DFT results

PET-MAD-S 1.6+D3(BJ) (machine-learned potential) run on cinnabar-type HgSe finished: enthalpy of formation = -0.26 eV atom⁻¹ [experimental value: HgSe (α, F-43m): formation enthalpy -57.011 kJ/mol (298 K)]
TM run on AsPSn2 in R3m finished: enthalpy of formation = 0.03 eV atom⁻¹
HSE06 run on AuInNi2 in P4/mmm (remark: doubtful) finished: electronic density of states near the Fermi level (within about 0.2 eV) = 0.191 states/eV per atom, Fermi velocity averaged over the Fermi surface = 6.257 10⁵ m/s
HSE06 run on LuDyO4 in Cm finished: magnetic moment per atom = 0.83 Bohr magnetons per atom
LDA run on VRh in Cmmm, +0.8% uniaxial strain along [001] finished: cell volume per atom = 12.9 Å3/atom [experimental value: unstrained VRh (P4/mmm): volume 13.58 Å³/atom (diffraction)]
r²SCAN run on AlHRbSb in P3m1 finished: D_calc = 3.638 g cm⁻³, mean distance to the closest neighbouring atom = 2.189 Å, unit cell dimension a = 4.428 Å, c-axis length = 6.324 Å, avg. 1NN shell distance (Al site) = 1.647 Å
r²SCAN run on KNaCdS2 in P2/c finished: enthalpy of formation = -1.02 eV atom⁻¹
LDA run on AsCdK4P in R3m finished: bulk modulus K = 20 GPa
PET-OMAD-S (machine-learned potential) run on CdCu2GeS4 in I-42m finished: G_VRH = 26.83 GPa, isotropic Young's modulus in the Voigt–Reuss–Hill (VRH) scheme = 72.12 GPa, elastic stiffness constant C11 = 101.9 GPa, elastic stiffness constant C12 = 69.93 GPa, elastic stiffness constant C13 = 65.31 GPa, elastic stiffness constant C33 = 90.49 GPa
HSE06 run on NaLiCa2SbP in Pm finished: cell volume per atom = 27.8 Å3/atom
PBEsol run on CaMgN4Si2 in I-4 finished: enthalpy of formation = -1.26 eV atom⁻¹
r2SCAN+rVV10 run on B4CaMo in P6/mmm finished: calculated band gap Eg = 0.00 eV
PBEsol run on MgAl2O4 spinel in Fd-3m, +2% uniaxial strain along [110], other dimensions held finished: calculated smallest valence-to-conduction band gap at the same k-point = 4.943 eV
PET-OMat-S (machine-learned potential) run on Al4AsP3 in I-42m, -1.2% uniaxial strain along [001] finished: cell volume per atom = 21.4 Å3/atom
r²SCAN run on Au3KNa2PSb in R3m (remark: without LO-TO splitting) finished: top zone-centre optical mode = 329 cm^-1
LDA run on Ga3NbV2 in C2/m finished: calculated band gap Eg = 0.00 eV
SG4 run on Ag2F6Sn in P-31m, on the lattice of Na2SnF6 finished: min. optical phonon freq. at Γ (imag. as negative) = -52.32 cm^-1
HSE06 run on CCr2N2Ti in P3m1 finished: electron spin polarization in an energy window around EF = 84.02 %, maximum spin magnetic moment on a single atom = 1.033 μ_B
AM05 run on yellow-phase CsI3Pb (remark: doubtful: it includes the strain energy of another functional's geometry) finished: enthalpy of formation = -1.10 eV atom⁻¹ [experimental value: formation enthalpy -538.9 kJ/mol (solution calorimetry in DMSO)]
LDA run on Ge3Si in R3m, +1% biaxial strain in the (0001) plane finished: calculated band gap Eg = 0.23 eV
PBEsol run on SrPt2Cu3 in P6/mmm, on the lattice of SrPt2Au3 finished: electronic density of states near the Fermi level (within about 0.2 eV) = 0.419 states/eV per atom, ħω_p (directional average) = 4.817 eV, in-plane Drude plasma frequency = 4.328 eV, ħω_p,c = 5.671 eV, ⟨ρλ⟩ (orientational average) = 14.67 10⁻¹⁶ Ω m², resistivity–mean free path product in the basal plane = 17.36 10⁻¹⁶ Ω m²
rVV10 run on Ag2AuBaPt in I4mm finished: enthalpy of formation = -0.42 eV atom⁻¹
rVV10 run on As4OS3 in P1, +1.5% biaxial strain in the (001) plane finished: cell volume per atom = 23.2 Å3/atom
PBEsol run on Al4Ni in R-3m finished: cell volume per atom = 14.6 Å3/atom
HISS run on wurtz-kesterite Ag2S4SiZn finished: calculated smallest valence-to-conduction band gap at the same k-point = 3.689 eV [experimental value: optical gap 3.28 eV]
r2SCAN+D3(BJ)+SOC run on GaMoSb in I4mm, on the lattice of MoAlSb finished: electronic density of states near the Fermi level (within about 0.2 eV) = 0.117 states/eV per atom
r²SCAN run on SeTe2Zn3 in Immm (remark: without LO-TO splitting) finished: top zone-centre optical mode = 141 cm^-1
AM05 run on AsCa4OP in I4mm finished: calculated smallest valence-to-conduction band gap at the same k-point = 1.405 eV
PBEsol run on AlSeTe in P1 finished: D_calc = 5.354 g cm⁻³, mean distance to the closest neighbouring atom = 2.563 Å, unit cell dimension a = 3.774 Å, unit-cell parameter b = 5.543 Å, c-axis length = 7.242 Å, avg. NN distance at the Al site (8 neighbors) = 2.948 Å
r²SCAN run on Al2CsKSi2 in P4mm finished: electronic density of states near the Fermi level (within about 0.2 eV) = 0.104 states/eV per atom
PBEsol+D3(BJ) run on moissanite-6H (CSi), +0.5% biaxial strain in the (10-10) plane finished: cell volume per atom = 10.3 Å3/atom [experimental value: unstrained CSi (6-layer polytype, P63mc): volume 10.36 Å³/atom (diffraction)]
MGGAC run on Ba2MgS2Br2 in I4/mmm finished: calculated smallest valence-to-conduction band gap at the same k-point = 3.771 eV